Simulation summary

When Hg substituting for Ga (site 2 of 2) in In2Ga3AlAs6 (P-4m2) (1 in 6) is calculated with HSE, the calculated largest E_g near the Fermi energy is 0.619 eV and the calculated gap between the highest occupied and lowest unoccupied levels is 0.000 eV.
When a neutral copper-site vacancy in KCu₂BiCl₆ (potassium copper bismuth chloride) (P1̄) (30-atom host supercell) is calculated with DSH (remark: doubtful), the calculated largest E_g near the Fermi energy is 4.114 eV.
When Al₆As₃P₂Sb (Pmm2) is calculated with HSE, the calculated largest E_g near the Fermi energy is 1.502 eV and the calculated gap between the highest occupied and lowest unoccupied levels is 1.502 eV.
We ran DD-PBE0 on a neutral calcium-site vacancy (next to 1 As, 3 Br and 2 P) in AsBr₂Ca₄P (P2/m) (32-atom host supercell) and found that its calculated largest E_g near the Fermi energy is 1.388 eV, its calculated gap between the highest occupied and lowest unoccupied levels is 1.034 eV, its total spin magnetic moment of the cell is 2 μ_B and its maximum site-projected spin moment is 0.230 μ_B.
When Ga₃In₅Se₅Te₃ (P1) is calculated with HSE06+D3(BJ), the calculated largest E_g near the Fermi energy is 1.028 eV and the calculated gap between the highest occupied and lowest unoccupied levels is 1.028 eV.
We ran HSE on a zinc substitutional on gallium (next to 3 As and 1 P) in Al₃As₅Ga₃P (Pmm2) (1-in-6 replacement) and found that its calculated largest E_g near the Fermi energy is 1.632 eV and its calculated gap between the highest occupied and lowest unoccupied levels is 0.000 eV.
When a silver substitutional on strontium in Al₃Ge₂O₁₄SbSr₃ (P321) (1-in-6 replacement) is calculated with HSE, the calculated largest E_g near the Fermi energy is 3.627 eV, the calculated gap between the highest occupied and lowest unoccupied levels is 1.435 eV, the total spin magnetic moment of the cell is 1 μ_B and the maximum site-projected spin moment is 0.469 μ_B.
When a neutral Al-on-Sb antisite in Al5AsSb4 (I-4) (40-atom cell) is calculated with HSE, the calculated largest E_g near the Fermi energy is 1.191 eV.
When Mg₃Cd₃Zn₂Se₈ (magnesium cadmium zinc selenide) (P4̄) is calculated with GGA-PBEsol, the calculated largest E_g near the Fermi energy is 1.365 eV and the calculated gap between the highest occupied and lowest unoccupied levels is 1.365 eV.
When In2GaAlSb4 (Pm) is calculated with r²SCAN, the calculated largest E_g near the Fermi energy is 0.284 eV and the calculated gap between the highest occupied and lowest unoccupied levels is 0.284 eV.
When a gallium substitutional on aluminum in AlB₂P₃ (Pmm2) (1-in-8 replacement) is calculated with DFT-LDA, the calculated largest E_g near the Fermi energy is 0.359 eV and the calculated gap between the highest occupied and lowest unoccupied levels is 0.359 eV.
When a calcium substitutional on strontium (3-fold site) in AsBiSr₂Zn (P1̄) (1-in-12 replacement) is calculated with HSE, the calculated largest E_g near the Fermi energy is 0.602 eV and the calculated gap between the highest occupied and lowest unoccupied levels is 0.602 eV.
Experimentally, GeSe2 (amorphous) has an optical gap of 2.2 eV (optical absorption). We ran rVV10 on GeSe₂ (C2/m) and found that its calculated largest E_g near the Fermi energy is 0.405 eV and its calculated gap between the highest occupied and lowest unoccupied levels is 0.405 eV.
We ran DD-r2SCANH on neutral antisite yttrium on the lanthanum sublattice (site 1 of 2) in La₂Y₂Sc₂O₉ (lanthanum yttrium scandium oxide) (Cm) (30-atom host supercell) and found that its calculated largest E_g near the Fermi energy is 6.274 eV and its calculated gap between the highest occupied and lowest unoccupied levels is 6.274 eV.
We ran r²SCAN on CdMgSSe (P3m1) and found that its calculated largest E_g near the Fermi energy is 1.760 eV and its calculated gap between the highest occupied and lowest unoccupied levels is 1.760 eV.
Experimentally, Ba2BiO6Ta (R-3) has a band gap of 3.2 eV (film, 40 nm, optical absorption). We ran B3LYP on monoclinic Ba₂BiO₆Ta and found that its calculated largest E_g near the Fermi energy is 4.058 eV and its calculated gap between the highest occupied and lowest unoccupied levels is 4.058 eV.